Simulation summary

inverse spinel nickel ferrite [Imma] was studied in r2SCAN0, where its isotropic shear modulus equals 84.4 GPa, its isotropic Young's modulus equals 224 GPa and its isotropic Poisson's ratio equals 0.326. When NiFe2O4 (Fd-3m) is measured, the Young's modulus is 180 GPa and the Poisson's ratio is 0.327 (polycrystal, 298 K). When NiFe2O4 (trevorite, Fd-3m) is measured, the shear modulus is 71.3 GPa (ultrasonic).
Within PBE+D3, monazite-type lead chromate (remark: D3 may have made this false) is found to have an isotropic shear modulus of 19.6 GPa, an isotropic Young's modulus of 50.9 GPa, an isotropic Poisson's ratio of 0.300, an elastic constant C11 of 91.3 GPa, an elastic constant C12 of 14.7 GPa and an elastic constant C13 of 27.9 GPa.
Within AM05, Ru2TiGe [Fm-3m] is found to have an energy of formation of -0.7 eV per atom.
1T-titanium disulfide [P3̄m1] was studied in optB86b-vdW, where its volume equals 19 Å³ per atom. Experiment gives it a volume of 18.96 Å³/atom (diffraction).
Within RPA, tetrahydroxydiboron [P2₁/c] (after r2SCAN+rVV10 structural relaxation) is found to have an energy of formation of -1.4 eV per atom. When H4B2O4 (phase not stated) is measured, the formation enthalpy is -1410 kJ/mol (single crystal, 298.15 K, solution reaction calorimetry).
Within RPBE, chromium aluminum carbide MAX phase is found to have a volume of 11 Å³ per atom.
Within B3LYP, Lu₅Si₃ [P6₃/mcm] is found to have a lattice constant a of 8.273 Å and a lattice constant c of 6.256 Å. As measured, Lu5Si3 (P63/mcm) has a = 8.21, c = 6.14 Å (Mn5Si3 type).
Within rVV10, cerium nitride [Fm3̄m] is found to have a spin moment of Ce of 0.42 μB.
Within DFT (r2SCAN), C14 Al₂Hf [P6₃/mmc] is found to have a volume of 17 Å³ per atom.
bcc iron was studied in r2SCAN0, where its net moment equals 2.9 μB per atom. Experiment gives Fe (Im-3m) a saturation moment per atom of 2.22 μB (bulk).
Within B3LYP, cubic BaSnO3 [Pm-3m] is found to have a lattice constant a of 4.168 Å. In experiments on BaSnO3 (Pm-3m), a = 4.116 Å (cubic perovskite).
Within DFT (r2SCAN), cubic CaTiO3 [Pm-3m] is found to have an energy of formation of -3.4 eV per atom. When CaTiO3 (Pnma) is measured, the formation enthalpy is -1660.6 kJ/mol (298 K).
Within BLYP, cyanospinel potassium tetracyanocadmate is found to have an isotropic shear modulus of 3.72 GPa, an isotropic Young's modulus of 10.2 GPa, an isotropic Poisson's ratio of 0.373, an elastic constant C11 of 19.2 GPa, an elastic constant C12 of 10.5 GPa and an elastic constant C13 of 10.5 GPa.
EuIG (europium iron garnet) was studied in PBE+U, where its energy of formation equals -2.3 eV per atom.
Within hybrid DFT (HSE06), BaMn₂P₂ [I4/mmm] is found to have an energy of formation of -1.0 eV per atom.
Heusler NbNi₂Sn was studied in vdW-DF2, where its lattice constant a equals 6.355 Å. When it is measured, a = 6.16 Å (experimental value quoted from Boff 1996).